DFT results

* monoclinic YSc₂N₃ (space group C2/m), +1.5% biaxial strain in (001), no Poisson relaxation: DFT (PBE) (remark: without LO-TO splitting) top optical phonon 579 cm-1
* cubic niobium mononitride (space group Fm-3m), at a pressure of 3 GPa: PET-OMAD-S (machine-learned potential) (remark: without LO-TO splitting) top optical phonon 448 cm-1
* trigonal BaAuInAs₂ (space group P3m1), uniaxial [0001] strain of -1.5%: MACE-MPA-0 (machine-learned potential) (remark: without LO-TO splitting) top optical phonon 165 cm-1
* SnGe3 (space group P63mc), -0.5% biaxial strain in the (0001) plane: MACE-MPA-0 (machine-learned potential) (remark: without LO-TO splitting) top optical phonon 242 cm-1
* SnWO5 (space group Pm): DFT (PBEsol) (remark: without LO-TO splitting) top optical phonon 877 cm-1
* rhombohedral gallium(III) phosphide (space group R-3m), +2.4% (0001) biaxial strain: DFT (PBEsol) (remark: without LO-TO splitting) top optical phonon 450 cm-1; vs measured: unstrained GaP (zincblende, F-43m): highest zone-centre phonon 365 cm⁻¹ (quoted experimental phonon frequency)
* cubic perovskite calcium titanium oxide, at a pressure of 6 GPa: PET-OMAD-S (machine-learned potential) (remark: without LO-TO splitting) top optical phonon 617 cm-1
* Sc5In2N7 (space group C2/m): SevenNet-l3i5 (machine-learned potential) (remark: without LO-TO splitting) top optical phonon 619 cm-1